According to r2SCAN with spin–orbit coupling, tetragonal Ba3SnTe4 [P4/mmm] has a spin-orbit-induced spin splitting in the valence band of 0.00 meV, a spin-splitting coefficient αVB of 0.00 eV Å, a spin-orbit-induced spin splitting in the conduction band of 0.00 meV and a coefficient α of the linear-in-k spin splitting in the conduction band of 0.00 eV Å.
At the r2SCAN level, K2YScS4 [P2/m] shows a first-neighbor distance r(Sc–S) of 2.64 Å, a first-neighbor distance r(Y–S) of 2.74 Å and a first-neighbor distance r(K–S) of 3.13 Å.
At the r2SCAN level, trigonal Ag3ScZn8 [P3m1] shows a colour parameter L* of 83, a CIELAB a* of 1, a color parameter b* of 3 and a CIE 1976 a,b chroma of 3.
At the r2SCAN+rVV10 level, monoclinic Bi5La6Se [C2/m] shows a mean energy of the filled bismuth 6p states measured from the Fermi level of -2.19 eV, a Se 4p orbital occupancy per atom of 4.6 and a mean energy of the filled selenium 4p states measured from the Fermi level of -4.03 eV.
At the r2SCAN level, monoclinic Au2Pd3Sn2 [C2/m] shows an electric field gradient (EFG) Vzz at tin nuclei of 9.19 ×10²¹ V/m² and an EFG asymmetry (Sn) of 0.10.
According to r2SCAN, orthorhombic Ca2CoN2Ni [Pmmm] has a ΘCW of -690 K.
At the r2SCAN level, C1b MnPtSn shows a volume per atom of 19.9 A^3/atom. When it is measured, the volume is 20.47 Å³/atom (diffraction).
At the r2SCAN+rVV10 level, monoclinic La2Rb3SmTe6 [C2/m] shows a conduction-band effective mass of 0.56 m₀.
At the r2SCAN+rVV10 level, YSc2Te4 [C2/m] shows an electric field gradient (EFG) Vzz at yttrium nuclei of -4.57 ×10²¹ V/m², an EFG asymmetry (Y) of 0.12, an electric field gradient (EFG) Vzz at scandium nuclei of -1.42 ×10²¹ V/m², an EFG asymmetry (Sc) of 0.03, an absolute value of the nuclear quadrupole coupling constant of scandium of 7.54 MHz and a maximum scandium nuclear quadrupole resonance (NQR) frequency of 1.62 MHz.
According to r2SCAN, HfNiRhZn [F-43m] has an average Bader volume per Hf atom of 12.5 Å3, an average Bader volume per Ni atom of 14.2 Å3, an average Bader volume per Rh atom of 18.9 Å3 and an average Bader volume per Zn atom of 12.4 Å3.
According to r2SCAN, orthorhombic LaSn [Cmcm] has an ωp of 2.88 eV, a vF,rms of 3.76 ×10⁵ m/s, a ρ0λ product of 23.6 ×10⁻¹⁶ Ω m², a minimum unscreened plasma frequency of 1.49 eV, a ħω_p (max) of 4.12 eV and a product of resistivity and electron mean free path along the most favourable axis of 11.2 ×10⁻¹⁶ Ω m².
At the r2SCAN+U level, tetragonal CrGeO6V [P4_2nm] shows an electric field gradient (EFG) Vzz at chromium nuclei of 0.29 ×10²¹ V/m², an EFG asymmetry (Cr) of 0.06, an absolute value of the nuclear quadrupole coupling constant of chromium of 1.04 MHz, a maximum chromium nuclear quadrupole resonance (NQR) frequency of 0.520 MHz, an electric field gradient (EFG) Vzz at germanium nuclei of 5.17 ×10²¹ V/m² and an EFG asymmetry (Ge) of 0.41.
According to r2SCAN+rVV10, La4Sb3As [Cmmm] has a colour parameter L* of 65, a CIELAB a* of 0.00, a color parameter b* of -4 and a CIE 1976 a,b chroma of 4.
At the r2SCAN shifted to the HSE06 gap level, CuScS2 [P2/m] shows a nc(589 nm) of 3.32, a refractive index at 589 nm for light polarized along b of 3.38 and a n (E ∥ a, λ = 589 nm) of 3.52.
At the r2SCAN+rVV10 level, monoclinic C20H14Te2 [C2/c] shows a DOS effective mass md* of the conduction band of 10 m₀, a 300 K effective density of conduction-band states NC of 8.5e+20 per cm³, an energy of the next conduction band above the lowest one of 0.00 eV, a hole effective mass mp* of 5.5 m₀, a mh* (DOS) of 7.2 m₀ and a Nv at 300 K of 4.9e+20 per cm³.
According to r2SCAN, orthorhombic PSTm [Pnma] (remark: 4f levels left out) has a linear pressure coefficient of Eg of -69.8 meV/GPa, a computed ∂Eg/∂(ln V) of 6.35 eV, a computed dE_g^dir/d ln V of 6.28 eV and a modulus of hydrostatic compression of 90.9 GPa.
At the r2SCAN level, tetragonal Ga2PdPtSr [P4/nmm] shows a resistivity–mean free path product along the worst axis of 33.8 ×10⁻¹⁶ Ω m².
According to r2SCAN+rVV10, tetragonal AgGa2Te4 [P-42m] has a resistivity–mean free path product along the worst axis of 91.4 ×10⁻¹⁶ Ω m².
According to r2SCAN, Y7Zn2Te2 [Imm2] has a density of 5.43 g/cm^3.
At the r2SCAN+rVV10 level, triclinic C15H12AuNO2 [P-1] shows a hole effective mass at 3° from the b axis of 6.1 m₀.
At the r2SCAN+rVV10 level, cubic Fr2I6InY [Fm-3m] shows a first-neighbor distance r(Y–I) of 3.00 Å, a first-neighbor distance r(In–I) of 3.25 Å and a first-neighbor distance r(Fr–I) of 4.42 Å.
According to r2SCAN, rhombohedral Al2CuFe2 [R-3m] (remark: metallic, and in good metals electrons carry most of the heat) has a Pugh's ratio B/G of 2.37, a P-wave velocity VP of 6.09 km/s, a transverse sound velocity of 3.16 km/s, a Debye velocity of 3.54 km/s, a Debye characteristic temperature of 454 K and a minimum phonon thermal conductivity of 1.3 W/(m K).
According to r2SCAN, La3TaO7 [Cmmm] has a conduction-band effective mass of 1.10 m₀.
At the r2SCAN+rVV10 level, orthorhombic BaLiTe3U [Cmcm] shows an ωp of 0.29 eV, a vF,rms of 2.00 ×10⁵ m/s, a minimum unscreened plasma frequency of 0.15 eV, a ħω_p (max) of 0.45 eV, a product of resistivity and electron mean free path along the most favourable axis of 626 ×10⁻¹⁶ Ω m² and a degree of spin polarization of the current of 100 %.